Cs₂AuAs (space group Cmcm, #63) by r2SCAN meta-GGA -> bulk modulus 18 GPa
rhombohedral elemental bismuth (space group R3̄m, #166), applied [11̄00]–[112̄0] shear of +2.25% by r2SCAN meta-GGA -> mean distance to the nearest neighbour 3.070 Å, shortest distance from Bi to its first shell of neighbours 3.070 Å, longest distance from Bi to its first shell of neighbours 3.662 Å
LuZr₄In (space group Cmmm, #65) by r2SCAN+SOC -> density of states within about 0.2 eV of the Fermi level 1.014 states/eV per atom
Sc₂AsPO₆ (space group R3m, #160) by HSE06+BSE -> binding energy of the lowest direct exciton 1.147 eV, energy of the lowest bright exciton 3.862 eV, refractive index at 589 nm with excitons 2.026
TiCu₂Al (space group Fm3̄m, #225) by SOGGA -> bulk modulus 152 GPa
sulfur(IV) oxide (SO₂) (space group Aea2, #41), uniaxial strain ∥ [010]: +2%, transverse dimensions constant by G0W0+BSE -> binding energy of the lowest direct exciton 4.203 eV, energy of the lowest bright exciton 3.511 eV, refractive index at 589 nm with excitons 1.503; vs experiment: SO2 (Aea2): refractive index = 1.48 (film, at 670 nm, 85 K, two-angle laser interferometry)
Ca4Au2Se (space group P21/m) by r2SCAN meta-GGA -> density 4.909 g/cm³, mean distance to the nearest neighbour 2.845 Å, lattice constant a 7.238 Å, lattice constant b 7.065 Å, lattice constant c 8.620 Å, β of the conventional cell 103.6 °
WNi₂Si₂ (space group I4/mmm, #139) by SevenNet-0 (machine-learned potential) (remark: without LO-TO splitting) -> highest zone-center phonon frequency 526 cm-1
Hf₅C₄N (space group R3̄m, #166) by r2SCAN meta-GGA -> formation energy -1.3 eV/atom
Ta3NbMo2 (space group P4/mmm) by WC -> density of states within about 0.4 eV of the Fermi level 0.978 states/eV per atom
CrSiO₃ (space group Pmma, #51) by PBEsol+DMFT (remark: not the ground state) -> computed band gap 3.6 eV
wurtzite zinc(II) sulfide, +1.5% (112̄0) biaxial strain by CHGNet 0.3.0 (machine-learned potential) (remark: without LO-TO splitting) -> highest zone-center phonon frequency 270 cm-1; vs experiment: unstrained ZnS (F-43m): highest zone-centre phonon = 277 cm⁻¹ (Raman scattering at room temperature)
tin(IV) selenide (SnSe₂) (space group Pbcn, #60) by r2SCAN meta-GGA (remark: doubtful) -> refractive index at 589 nm 3.598, extinction coefficient at 589 nm 1.322; vs experiment: SnSe2 (P-3m1): refractive index = 3.26 (in the basal plane)
ordered LaZn₁.₅Hg₂.₅ (space group C2, #5) by DFT (PBEsol) -> volume 23 Å³/atom
TiWNiSi3 (space group Amm2) by MACE-MPA-0 (machine-learned potential) (remark: doubtful: it relaxed to a cell whose proportions differ from the given one's by over 8%) -> lowest optical phonon at the zone centre (negative if imaginary) 109.8 cm⁻¹
C4H5BrN2O (space group P-1), -1% biaxial strain in the (001) plane by rVV10 -> computed band gap 3.6 eV